Formula  Space group  System  Functional  Remark  Result  lab value
CdNiO2  P3m1, trigonal  -  hybrid DFT (HSE06)  -  maximum atom-resolved spin moment 1.621 μ_B  -
ordered W0.5Mo0.5SeS  P-6m2, hexagonal  4 + 4 superlattice  PBE+D3(BJ)  -  elastic stiffness coefficient c44 21.91 GPa; Poisson's ratio (Voigt–Reuss–Hill average) 0.203  -
ordered Zr0.5Ti0.5MoN2  Pmm2, orthorhombic  2 + 2 superlattice  DFT (PBE)  -  average DOS within approximately ±0.4 eV of the Fermi level 0.520 states/eV per atom  -
CuPt-ordered InAs0.5Sb0.5  R3m, rhombohedral  -  hybrid DFT (HSE06)  -  calculated bandgap energy 0.00 eV  InAs0.5Sb0.5 (alloy, zinc blende, F-43m): band gap = 0.11 eV (film, 5 K, magneto-infrared transmission)
SnMoNi6  P21/m  2 + 2 superlattice  DFT (PBEsol)  -  average distance from Mo to its 12 nearest neighbors 2.538 Å; average distance from Sn to its 12 nearest neighbors 2.603 Å  -
ordered PbSe0.5S0.5  P4/mmm, tetragonal  1 + 1 superlattice  MACE-MPA-0 (machine-learned potential)  -  atomic volume 28.8 Å³/atom  -
BeSiCS  -  sheet, two layers, parallel, S over S  PBE+D3  -  adhesion energy between the two layers 0.375 J m⁻²  -
Bi2S3  -  sheet, two layers, turned 180°, S over Bi  rev-vdW-DF2  -  E_vac − E_CBM 5.51 eV  -
ZrS2  -  two-dimensional crystal  LDA+SOC  doubtful: it includes the strain energy of another functional's geometry  formation energy -1.63 eV atom⁻¹  -
FeMoCo3Pt3  P-4m2, tetragonal  1 + 1 superlattice  DFT (PBE)  -  average DOS within approximately ±0.4 eV of the Fermi level 0.947 states/eV per atom; DOS spin polarization near EF -39.03 %; maximum atom-resolved spin moment 2.965 μ_B  -
WSTe  -  two-dimensional crystal  hybrid DFT (HSE06)  doubtful  E_vac − E_CBM 2.90 eV  -
CaSnF2I2  P4mm, tetragonal  -  rev-vdW-DF2  -  ρ_calc 5.028 g/cm3; average nearest-neighbor distance 2.704 Å; a 4.066 Å; c lattice constant 9.002 Å; average distance from Ca to its 4 nearest neighbors 2.363 Å  -